We ran DFT (LDA) on Pt$_2$CuAl (No. 123) and found that its D(E) averaged from about 0.2 eV below to about 0.2 eV above E$_F$ is 0.183 states/eV per atom and its mean magnitude of the group velocity on the Fermi surface is 6.264 10⁵ m/s. When YPd$_6$Ga (No. 123) is calculated with AM05, the D(E) averaged from about 0.2 eV below to about 0.2 eV above E$_F$ is 0.684 states/eV per atom. We ran HISS on Li$_3$Tl (No. 225) and found that its D(E) averaged from about 0.2 eV below to about 0.2 eV above E$_F$ is 0.335 states/eV per atom and its mean magnitude of the group velocity on the Fermi surface is 9.937 10⁵ m/s. When TiTaGe (P4/nmm) is calculated with DFT-HSE06, the D(E) averaged from about 0.2 eV below to about 0.2 eV above E$_F$ is 0.373 states/eV per atom. When W$_3$Rh$_2$Pt (No. 123) is calculated with DFT (LDA), the D(E) averaged from about 0.2 eV below to about 0.2 eV above E$_F$ is 0.526 states/eV per atom. When TaPt (No. 123) is calculated with HSE12s, the D(E) averaged from about 0.2 eV below to about 0.2 eV above E$_F$ is 0.421 states/eV per atom and the mean magnitude of the group velocity on the Fermi surface is 7.626 10⁵ m/s. When Sn3TeS3Se2 (Cm) is calculated with rVV10, the D(E) averaged from about 0.2 eV below to about 0.2 eV above E$_F$ is 0.145 states/eV per atom, the Hill shear modulus is 14.35 GPa, the VRH Young's modulus is 37.69 GPa and the ν (Hill average) is 0.313. When Fe$_3$Ge (No. 221) (-3% strain applied along the [111] axis) is calculated with DFT-HSE06, the D(E) averaged from about 0.2 eV below to about 0.2 eV above E$_F$ is 0.332 states/eV per atom, the near-E$_F$ spin polarization is -27.35 %, the maximum site-projected spin moment is 3.021 Bohr magnetons, the energy relative to the unstrained structure is 8.921 meV/atom and the applied uniaxial stress (σ > 0 for tension) is -7.626 GPa. When unstrained Fe3Ge (Pm-3m) is measured, the ordered moment is 2.2 μB (for Fe, by magnetisation measurements). When MnRuNiAl (F-43m) is calculated with DFT-HSE06, the D(E) averaged from about 0.2 eV below to about 0.2 eV above E$_F$ is 0.350 states/eV per atom, the near-E$_F$ spin polarization is 26.37 % and the maximum site-projected spin moment is 3.986 Bohr magnetons. We ran r2SCAN+rVV10 on L12 Fe$_3$Ga (applied [001]–[110] shear of +4.5%) and found that its D(E) averaged from about 0.2 eV below to about 0.2 eV above E$_F$ is 0.408 states/eV per atom, its mean magnitude of the group velocity on the Fermi surface is 3.470 10⁵ m/s, its near-E$_F$ spin polarization is -44.53 %, its maximum site-projected spin moment is 2.550 Bohr magnetons, its energy relative to the unstrained structure is 10.28 meV/atom and its τ$_{shear}$ is 6.105 GPa. Experiment gives unstrained Fe3Ga (Fm-3m) an ordered moment of 1.5 μB (for Fe, 298 K, site A). We ran rSCAN on HfMoSe3Te (P3m1) and found that its D(E) averaged from about 0.2 eV below to about 0.2 eV above E$_F$ is 0.286 states/eV per atom. We ran DFT (LDA) on TiNb (No. 139) and found that its D(E) averaged from about 0.2 eV below to about 0.2 eV above E$_F$ is 1.837 states/eV per atom. When Rh$_2$PdAl (No. 139) (using the Rh$_2$PdSn cell parameters) is calculated with PBEsol+SOC, the D(E) averaged from about 0.2 eV below to about 0.2 eV above E$_F$ is 1.381 states/eV per atom and the mean magnitude of the group velocity on the Fermi surface is 1.895 10⁵ m/s. When BaFeO$_3$ (No. 221) (-0.75% biaxial strain parallel to (001)) is calculated with DFT-PBEsol, the D(E) averaged from about 0.2 eV below to about 0.2 eV above E$_F$ is 0.227 states/eV per atom, the near-E$_F$ spin polarization is -23.80 %, the maximum site-projected spin moment is 2.739 Bohr magnetons, the energy relative to the unstrained structure is 1.240 meV/atom and the average in-plane normal stress (+ tensile, − compressive) is -2.317 GPa. When dicopper tin trisulfide (No. 44) (+2% biaxial strain parallel to (001)) is calculated with r2SCAN-L, the D(E) averaged from about 0.2 eV below to about 0.2 eV above E$_F$ is 0.067 states/eV per atom. When ordered SrMg$_{0.5}$Zn$_{0.5}$ (No. 99) is calculated with r2SCAN+SOC, the D(E) averaged from about 0.2 eV below to about 0.2 eV above E$_F$ is 0.763 states/eV per atom and the mean magnitude of the group velocity on the Fermi surface is 4.144 10⁵ m/s. We ran BEEF-vdW on MgRuCuSn (No. 216) and found that its D(E) averaged from about 0.2 eV below to about 0.2 eV above E$_F$ is 0.544 states/eV per atom, its mean magnitude of the group velocity on the Fermi surface is 5.676 10⁵ m/s, its Hill shear modulus is 31.27 GPa, its VRH Young's modulus is 85.91 GPa, its C$_{11}$ is 123.5 GPa and its C$_{12}$ is 108.2 GPa. We ran DFT-r2SCAN on Ca$_3$AlO (No. 221) (uniaxially strained by +1% along [110], zero transverse strain) and found that its D(E) averaged from about 0.2 eV below to about 0.2 eV above E$_F$ is 0.636 states/eV per atom, its energy relative to the unstrained structure is 0.758 meV/atom and its applied uniaxial stress (σ > 0 for tension) is 1.094 GPa. When WMoSiGe$_3$ (No. 8) is calculated with DFT (LDA), the D(E) averaged from about 0.2 eV below to about 0.2 eV above E$_F$ is 0.212 states/eV per atom. When In$_3$AlN$_3$Sb (No. 160) is calculated with DFT-r2SCAN, the D(E) averaged from about 0.2 eV below to about 0.2 eV above E$_F$ is 0.145 states/eV per atom. We ran DFT-PBEsol on NbRh (P4/mmm) (-0.8% biaxial strain in the (100) plane) and found that its D(E) averaged from about 0.2 eV below to about 0.2 eV above E$_F$ is 0.804 states/eV per atom, its mean magnitude of the group velocity on the Fermi surface is 6.122 10⁵ m/s, its energy relative to the unstrained structure is 2.512 meV/atom and its average in-plane normal stress (+ tensile, − compressive) is -3.383 GPa. When ordered Nb$_{0.5}$Ta$_{0.5}$Mo$_2$ (No. 65) is calculated with r2SCAN+SOC, the D(E) averaged from about 0.2 eV below to about 0.2 eV above E$_F$ is 0.407 states/eV per atom. When ZrRhPt (No. 194) is calculated with DFT-PBEsol, the D(E) averaged from about 0.2 eV below to about 0.2 eV above E$_F$ is 0.603 states/eV per atom, the Hill shear modulus is 54.26 GPa, the VRH Young's modulus is 150.3 GPa, the C$_{11}$ is 326.6 GPa, the C$_{12}$ is 201.9 GPa and the C$_{13}$ is 128.8 GPa. We ran WC on W$_2$IrNi (No. 47) and found that its D(E) averaged from about 0.2 eV below to about 0.2 eV above E$_F$ is 0.712 states/eV per atom and its mean magnitude of the group velocity on the Fermi surface is 3.688 10⁵ m/s. When Ta$_2$CrFe (No. 225) (+1% biaxial strain parallel to (001)) is calculated with DFT-HSE06, the D(E) averaged from about 0.2 eV below to about 0.2 eV above E$_F$ is 0.198 states/eV per atom, the mean magnitude of the group velocity on the Fermi surface is 5.075 10⁵ m/s, the energy relative to the unstrained structure is 4.784 meV/atom and the average in-plane normal stress (+ tensile, − compressive) is 5.417 GPa. We ran DFT-PBEsol on Cr6AlGe (Pm-3) and found that its D(E) averaged from about 0.2 eV below to about 0.2 eV above E$_F$ is 0.713 states/eV per atom, its Hill shear modulus is 143.5 GPa, its VRH Young's modulus is 358.8 GPa, its C$_{11}$ is 465.6 GPa, its C$_{12}$ is 126.4 GPa and its C$_{44}$ is 128.3 GPa. We ran DFT-PBEsol on TaV$_2$ Laves phase (No. 227) ((111) plane strained biaxially by +1.6%, remaining dimensions unchanged) and found that its D(E) averaged from about 0.2 eV below to about 0.2 eV above E$_F$ is 1.567 states/eV per atom, its energy relative to the unstrained structure is 10.08 meV/atom and its average in-plane normal stress (+ tensile, − compressive) is 6.595 GPa. When Ga$_2$Al$_2$N$_3$As (No. 156) is calculated with WC, the D(E) averaged from about 0.2 eV below to about 0.2 eV above E$_F$ is 0.133 states/eV per atom. When Sn$_3$C (No. 44) is calculated with DFT-HSE06, the D(E) averaged from about 0.2 eV below to about 0.2 eV above E$_F$ is 0.139 states/eV per atom. We ran DFT-r2SCAN on HfPt$_2$Ag (No. 139) and found that its D(E) averaged from about 0.2 eV below to about 0.2 eV above E$_F$ is 0.321 states/eV per atom, its mean magnitude of the group velocity on the Fermi surface is 6.438 10⁵ m/s, its Drude ħω_p (rms average over x, y and z) is 4.936 eV, its basal-plane Drude plasma energy ħω_p is 4.229 eV, its Drude plasma frequency for light polarized along c is 6.109 eV and its ρ$_{0λ}$ averaged over transport directions is 14.89 10⁻¹⁶ Ω m². When L10 VPt (-2% strain applied along the [001] axis) is calculated with PBEsol+D3(BJ)-ATM, the D(E) averaged from about 0.2 eV below to about 0.2 eV above E$_F$ is 0.675 states/eV per atom, the mean magnitude of the group velocity on the Fermi surface is 4.570 10⁵ m/s, the energy relative to the unstrained structure is 7.452 meV/atom and the applied uniaxial stress (σ > 0 for tension) is -8.299 GPa. When Tl$_2$Au$_2$Se$_3$S (No. 38) (+1.2% strain applied along the [010] axis) is calculated with revTPSS, the D(E) averaged from about 0.2 eV below to about 0.2 eV above E$_F$ is 0.065 states/eV per atom.